Calculated properties

When ZrGeO4 (I41/a) is measured, the volume is 10.41 Å³/atom (diffraction).
Task: estimate the PET-OMAD-S (machine-learned potential) result for ZrGeO4 (space group Pmn21).
Answer: volume 11 Å³/atom